First-principles data

Formula & Symmetry & System & Method & Remark & Result & measured \\
\hline
trigonal IrCu4Ag & P3m1 & +3% [11-20] uniaxial strain & BEEF-vdW & doubtful: the average over energy may be far from the value at the Fermi level itself, and can even change the other way & average DOS within approximately ±0.2 eV of the Fermi level 0.568 states/eV per atom & - \\
rhombohedral ZnB2SiO6 & R-3 & - & CHGNet 0.3.0 (machine-learned potential) & - & lowest zone-center optical phonon frequency (negative if imaginary) 168.6 cm⁻¹ & - \\
Cs2ScBr5 & P4/mmm & - & HSE12s & - & mean atomic volume 41.8 Å³/atom & - \\
trigonal W2VS4Te2 & P3m1 & - & rev-vdW-DF2 & - & average DOS within approximately ±0.2 eV of the Fermi level 0.277 states/eV per atom; spin polarization near E_F -27.95 %; maximum atom-resolved spin moment 0.636 μB & - \\
rhombohedral Ru2RhAl4 & R-3m & - & LDA & doubtful: it includes the strain energy of another functional's geometry & ΔH_f -0.61 eV per atom & - \\
monoclinic HfZr2PdNi3Sb4 & Pm & -0.8% isotropic strain within the (001) plane & PET-OMat-S (machine-learned potential) & - & mean atomic volume 19.4 Å³/atom & - \\
tetragonal InMn2Rh3 & P4/mmm & -0.8% [001] uniaxial strain & LDA (VWN) & - & total magnetic moment per atom 1.37 Bohr magnetons per atom & - \\
cubic yttrium hexaboride & Pm-3m & - & HSE06 & - & bulk modulus K 181 GPa & bulk modulus 165.9 GPa (cubic CaB6-type, 300 K, synchrotron X-ray diffraction in diamond anvil cell) \\
hexagonal Hf5Sb4 & P6_3/mcm & - & HSE06 & - & bulk modulus K 120 GPa & - \\
triclinic C3H7PO2 & P-1 & pressurized to 4 GPa & AK13 & - & m_e* 4.20 m0 & - \\
rhombohedral ordered AlP0.25Sb0.75 & R3m & - & BLYP & - & ΔH_f -0.49 eV per atom & - \\
PtCoNi2Si8 & R-3m & at 6 GPa & PET-OMat-S (machine-learned potential) & - & mean atomic volume 13.4 Å³/atom & - \\
tetragonal LaCuZnGe2 & I-4m2 & at the lattice parameters of SrCuZnGe2 & r2SCAN & - & average nearest-neighbour interatomic distance 2.676 Å; average of the 16 shortest interatomic distances from the La site 3.333 Å & - \\
cubic Zn2AgS4 & Fd-3m & - & PBEsol & - & average DOS within approximately ±0.4 eV of the Fermi level 0.818 states/eV per atom & - \\
tetragonal W2FePt9 & P4/mmm & - & HSE06 & - & mean atomic volume 15.1 Å³/atom & - \\
hexagonal ordered Ti2Ga0.5Al0.5N & P-6m2 & - & optPBE-vdW & - & computed bandgap 0.00 eV & - \\
monoclinic C4Br2F6Te & C2/c & - & SG4 & - & computed direct band gap 2.539 eV & - \\
RbAuCl4 & C2/c & - & r2SCAN & - & mean atomic volume 29.6 Å³/atom & volume 29.33 Å³/atom (diffraction) \\
monoclinic Y3Cu4Al2 & C2/m & - & PBEsol & - & ΔH_f -0.36 eV per atom & - \\
tetragonal Zn7InN2 & P4/mmm & - & PBEsol & - & ΔH_f 0.25 eV per atom & - \\
Li3GaN2 & Ia-3 & - & PET-OMat-S (machine-learned potential) & - & mean atomic volume 9.4 Å³/atom & volume 9.20 Å³/atom (diffraction) \\
rhombohedral Zn6S3Se2Te & R3m & [0001]–[1-100] shear strain: +3% & HSE06 & - & computed bandgap 1.25 eV & - \\
monoclinic nickel tungstate & - & +1.5% [010] uniaxial strain & HSE06 & - & computed bandgap 3.59 eV & unstrained NiWO4 (wolframite, P2/c): band gap 2.97 eV \\
monoclinic Ni6Ga2Cd & C2/m & - & PET-OMat-S (machine-learned potential) & - & ΔH_f -0.09 eV per atom & - \\
tetragonal Rh8Ge & I4/mmm & - & HISS & - & average DOS within approximately ±0.2 eV of the Fermi level 0.940 states/eV per atom & - \\
Hg2Ge2SeS & P21/m & - & PBEsol & - & computed bandgap 0.00 eV & - \\
tetragonal InTe & I4/mcm & - & LDA & - & 589 nm reflectivity 54.34 %; optical constant n at 589 nm 5.269; k at 589 nm 2.618; optical constant n at 193 nm 0.853; k at 193 nm 2.155 & - \\
monoclinic Be2ZnCd2SSe4 & Cm & P1-ordered, unlike-pair fraction 50% & r2SCAN & - & total energy with respect to the Cm configuration with 42% unlike-atom pairs 5.620 meV atom⁻¹ & - \\
Ba2Cu3Se2Te2 & I4/mmm & - & PET-OMAD-S (machine-learned potential) & - & lowest zone-center optical phonon frequency (negative if imaginary) -102.7 cm⁻¹ & - \\
monoclinic C16H6S6 & C2/c & pressurized to 1.5 GPa & optB88-vdW & - & harmonic mean of the directional hole effective masses 1.107 m0 & - \\
Cs2AgBr7 & I4/mmm & - & HSE06 & - & computed bandgap 1.37 eV & - \\
TlInF6 & R-3 & - & PBEsol & - & elastic stiffness constant C33 55.20 GPa; elastic stiffness constant C44 31.95 GPa; v_t (polycrystal) 1.663 km s⁻¹; Θ_D (elastic) 219.1 K & - \\